Zr2CuGa3 [No. 8] was studied in r²SCAN, where its gallium 4p occupation number per atom equals 2.4 and its mean energy of the filled gallium 4p states measured from the Fermi level equals -3.23 eV.

picromerite (K2Mg(SO4)2·6H2O) was studied in r²SCAN, where its mean atomic volume equals 10.5 Å3/atom. Experiment gives it a volume of 10.65 Å³/atom (diffraction).

Within r²SCAN, CoTi4S8 [No. 12] is found to have a density of states at the Fermi level of 0.30 per eV per atom.

Sc3CoSb2 [No. 62] was studied in r²SCAN, where its formation energy from the elements equals -0.81 eV atom⁻¹.

Within r2SCAN+rVV10, Li2AgBr3 [Imm2] is found to have a mean Bader charge on lithium atoms of 0.90 e, a mean Bader charge on silver atoms of 0.48 e and a mean Bader charge on bromine atoms of -0.76 e.

pyrochlore Hg2Ni2SF6 was studied in r2SCAN+U, where its E_hull equals 0.0 meV/atom, its theoretical density equals 7.14 g cm⁻³ and its formation enthalpy with spin-orbit coupling equals -1.800 eV atom⁻¹.

YMnTeO6 [No. 15] was studied in r2SCAN+U, where its C44 equals 82.0 GPa, its C55 equals 81.6 GPa, its C66 equals 62.6 GPa, its C15 equals 17.5 GPa, its C25 equals -25.5 GPa and its C35 equals 0.3 GPa.

Li4MnNbW2O12 [No. 1] was studied in r2SCAN+U shifted to the HSE06 gap, where its RI at 589 nm (14° from the c axis) equals 2.24, its n(589 nm) at 17° from the a axis equals 2.35 and its principal refractive index at 589 nm approximately along b* equals 2.36.

Sc4GaSiC2 [No. 187] was studied in r²SCAN, where its Sc–C nearest-neighbor distance equals 2.27 Å, its Sc–Si nearest-neighbor distance equals 2.95 Å and its Sc–Ga nearest-neighbor distance equals 3.08 Å.

Within r²SCAN, ordered In0.5Ga0.5N [No. 122] is found to have an effective hole mass parallel to the ab plane of 0.96 m_0 and a hole effective mass along [001] of 0.90 m_0.

Within r2SCAN+rVV10, Rb6HgS4 [No. 186] is found to have a formation energy from the elements of -1.16 eV atom⁻¹.

Within r²SCAN, Pd5AgGa [No. 123] is found to have a main component Vzz of the EFG tensor at Ag of 1.23 ×10²¹ V/m², an asymmetry parameter of the electric field gradient at Ag of 0.00, a main component Vzz of the EFG tensor at Ga of -0.33 ×10²¹ V/m², an asymmetry parameter of the electric field gradient at Ga of 0.00, a magnitude of CQ(Ga) of 1.35 MHz and a highest ν_NQR(Ga) of 0.675 MHz.

Within r2SCAN+rVV10, (CH3NH3)2KRuBr6 [No. 164] is found to have a hole effective density of states (Nv) at 300 K of 3e+20 cm^-3, a valence-band separation Ev1 − Ev2 within the VBM spin channel of 0.00 eV and an energy separation between the spin-up and spin-down valence-band maxima of 0.35 eV.

V2Ni9Rh [No. 123] was studied in r²SCAN, where its plasma frequency ωp equals 2.18 eV, its root-mean-square Fermi velocity equals 1.77 ×10⁵ m/s, its figure of merit ρ0λ equals 20.4 ×10⁻¹⁶ Ω m², its smallest principal plasma frequency equals 1.35 eV, its largest principal value of ωp equals 2.50 eV and its ρλ product along the best axis equals 15.5 ×10⁻¹⁶ Ω m².

NaVCl4 [C2/c] was studied in r2SCAN+U+rVV10, where its V–Cl nearest-neighbor distance equals 2.32 Å and its Na–Cl nearest-neighbor distance equals 2.71 Å.

Within r²SCAN, BaCu2F8 [No. 82] is found to have an incompressibility of 29 GPa.

Within r2SCAN+rVV10, C7H5NO4 [No. 2] is found to have a nitrogen 2p occupation number per atom of 1.9 and an occupied N 2p band center relative to the valence band maximum of -7.37 eV.

Within HSE, TiGe [No. 63] is found to have a calculated bandgap energy of 0.00 eV.

KBaYBr6 [No. 163] was studied in r2SCAN+rVV10, where its Y–Br nearest-neighbor distance equals 2.80 Å, its Ba–Br nearest-neighbor distance equals 3.21 Å and its K–Br nearest-neighbor distance equals 3.26 Å.

Within r²SCAN, Rh2GeBi [Pmc21] is found to have an unscreened free-electron (Drude) plasma energy of 3.37 eV, a lowest principal unscreened plasma frequency of 2.45 eV, a ħω of the lowest plasmon of 18.46 eV, a solar energy absorption of an opaque layer of 46 %, a daylight transmittance of a 10 nm film of 21 % and an energy width ΔE of the hyperbolic window of 0.00 eV.

MnNi2Pd [P4/mmm] was studied in r²SCAN, where its manganese 3d occupation number per atom equals 5.6, its mean energy of the filled manganese 3d states measured from the Fermi level equals -2.55 eV, its nickel 3d occupation number per atom equals 8.8, its mean energy of the filled nickel 3d states measured from the Fermi level equals -1.86 eV, its palladium 4d occupation number per atom equals 9.3 and its mean energy of the filled palladium 4d states measured from the Fermi level equals -3.54 eV.

MgPd6Cu2 [P42/mnm] was studied in r²SCAN, where its magnitude of CQ(Cu) equals 4.06 MHz and its highest ν_NQR(Cu) equals 2.04 MHz.

Within r2SCAN+U, VF2 [P42/mnm] is found to have an electron effective mass in the ab plane of 0.60 m_0 and a me* along c of 0.56 m_0.

Within r²SCAN, Ca2Pd2Au [No. 15] is found to have a real part ε1 of the complex permittivity for 633 nm light of -4.0 and an imaginary part of the relative permittivity at 633 nm of 14.

LaIn2Ge [No. 99] was studied in r²SCAN, where its ρλ along the worst axis equals 52.5 ×10⁻¹⁶ Ω m².

Within r²SCAN, MgRuCuSn [No. 216] is found to have a shear modulus of 36.1 GPa, a Young modulus of 99.5 GPa, a Poisson ratio of 0.38, a theoretical density of 8.19 g cm⁻³, a bulk modulus −V(∂P/∂V) of 134 GPa and a Ranganathan–Ostoja-Starzewski anisotropy index of 8.8.

BaBiZnF7 [No. 14] was studied in r2SCAN + spin-orbit coupling, where its spin splitting ΔEVB equals 0.00 meV, its VB spin-splitting coefficient α equals 0.00 eV Å, its spin splitting of the conduction band equals 0.00 meV and its linear spin-splitting coefficient of the conduction band equals 0.00 eV Å.

Within r²SCAN, CaNi2As2 [No. 164] is found to have a reflectivity at 450 nm of 35 %, a reflectivity at 550 nm of 57 %, a reflectivity at 633 nm of 57 % and a reflectivity at 650 nm of 57 %.

Mg2(BO3)F [No. 167] was studied in r²SCAN, where its mean atomic volume equals 15.8 Å3/atom. Experimentally, Mg2(BO3)F (Pnma) has a volume of 9.69 Å³/atom (diffraction).

Within HSE, Au2Cl3 [No. 43] is found to have a calculated minimum direct band gap of 1.17 eV.

La2AgIn8 [No. 123] was studied in r²SCAN, where its CIELAB lightness L* equals 88, its CIE 1976 a* coordinate equals -2, its yellowness (b*) equals 6 and its CIELAB chroma C* equals 6.

Tl4PuO5 [No. 87] was studied in r2SCAN+U, where its net magnetic moment μ equals 0.00 Bohr magnetons per atom.